Calculations on Al₄NPAs₂ in Pmm2 with PBE+D3(BJ) yield a D(E) averaged from about 0.2 eV below to about 0.2 eV above E_F of 0.199 states/eV per atom. Calculations on K₂NaAsCl₆ in Fm3̄m (at a pressure of 4 GPa) with PBEsol yield a calculated VBM–CBM gap of 3.00 eV. With GW (G₀W₀@PBE), we obtain for Sr₃SnSe in P3m1 a calculated min. direct gap of 0.967 eV. With PBE, we obtain for Ag₂CuSn in Pmm2 (at a pressure of 15 GPa) an atomic volume of 15.8 Å³ per atom. With r2SCAN, we obtain for ordered W₀.₂₅Mo₀.₇₅N in Fdd2 an atomic volume of 10.0 Å³ per atom. With PBE, we obtain for cubic double perovskite Sr₂ZnMoO₆ (at a pressure of 2.5 GPa) a unit-cell edge length a of 7.971 Å, a ρ_calc of 5.674 g cm⁻³, an average nearest-neighbor distance of 2.112 Å, a smallest first-neighbour distance of molybdenum of 1.917 Å, a maximum distance from Mo to its first-shell neighbors of 1.917 Å and a dilatation ΔV/V of -1.767 %. With PET-OMat-S (machine-learned potential), we obtain for TlVCSn in P3m1 a min. optical phonon freq. at Γ (imag. as negative) of 32.19 cm⁻¹. With r2SCAN, we obtain for KNaNiF4 in Fmm2 (-1.5% biaxial strain in the (001) plane, other dimensions held) a magnetic moment per atom of 0.00 μB/atom. With SCAN, we obtain for Ru₅Pt in Pmmn (+0.75% (001) biaxial strain) a D(E) averaged from about 0.4 eV below to about 0.4 eV above E_F of 0.911 states/eV per atom. Calculations on LiAgSe in F4̄3m (with the lattice vectors of LiAgS) with PBEsol yield a Poisson's ratio (Voigt–Reuss–Hill average) of 0.415, a v_L (polycrystal) of 4.296 km s⁻¹, an isotropic aggregate V_S of 1.636 km s⁻¹ and a Θ_D (elastic) of 214.5 K. Calculations on FeB (iron monoboride) in Pnma (-2% (010) biaxial strain) with PBEsol yield a D(E) averaged from about 0.2 eV below to about 0.2 eV above E_F of 0.814 states/eV per atom, a spin polarization ratio near the Fermi energy of -79.90 %, a maximum atom-resolved spin moment of 1.111 Bohr magnetons and an avg. in-plane stress (+ = tension) of -6.134 GPa. Experimentally, unstrained FeB (Pnma) has an ordered moment of 1.1 μB (for Fe, 4 K, magnetisation). With PBE, we obtain for La₂CuS₄ in I4/mmm a D(E) averaged from about 0.2 eV below to about 0.2 eV above E_F of 0.187 states/eV per atom.